trigonal HfAl4C4 in P-3m1 by r²SCAN -> bulk modulus B 188 GPa
monoclinic Li2SnS3 in C2/c by r2SCAN+rVV10 -> bulk modulus B 48 GPa
monoclinic GaGeO3 in C2/c by r²SCAN -> bulk modulus B 114 GPa
hexagonal Nb2MnFe3 in P63/mmc by r²SCAN -> bulk modulus B 164 GPa
TbFe3B2 in P6/mmm by r²SCAN -> bulk modulus B 152 GPa
DyLu2Co9 in R-3m by GGA-PBEsol -> bulk modulus B 161 GPa
rhombohedral Ca4PdO6 in R-3c by r²SCAN -> bulk modulus B 120 GPa
In4As3Te in I-42m by r2SCAN+rVV10 -> bulk modulus B 46 GPa
tetragonal Ti3Si2 in P4/mbm by r²SCAN -> bulk modulus B 153 GPa
orthorhombic ZrTiCo in Imma by r²SCAN -> bulk modulus B 126 GPa
tetragonal AsI7 in P-421m by r2SCAN+rVV10 -> bulk modulus B 6 GPa
monoclinic Pb2CdTeO6 in C2/c by r²SCAN -> bulk modulus B 113 GPa
tetragonal Ag2BeSnSe4 in I-4 by r2SCAN+rVV10 -> bulk modulus B 59 GPa
monoclinic Ba4Ag2O7 in P21/c by r2SCAN+U -> bulk modulus B 83 GPa
monoclinic Ta2CoSi2 in C2/m by r²SCAN -> bulk modulus B 230 GPa
double perovskite Sr2TbRuO6 by r²SCAN -> bulk modulus B 150 GPa
half-Heusler ZrCoBi by r²SCAN -> bulk modulus B 131 GPa
orthorhombic RbBaTaS4 in Pnma by r2SCAN+rVV10 -> bulk modulus B 30 GPa
half-Heusler titanium nickel tin by r²SCAN -> bulk modulus B 137 GPa [measured: bulk modulus 124.9 GPa]
rhombohedral Na2MnTeO6 in R3 by r2SCAN+U -> bulk modulus B 91 GPa
Ta2Ge in Pnma by r2SCAN+rVV10 -> bulk modulus B 214 GPa
trigonal MgHgSeS in P3m1 by r²SCAN -> bulk modulus B 53 GPa
tetragonal Mn2Fe in I4/mmm by r²SCAN -> bulk modulus B 98 GPa
CsHS3 in P21 by r2SCAN+rVV10 -> bulk modulus B 14 GPa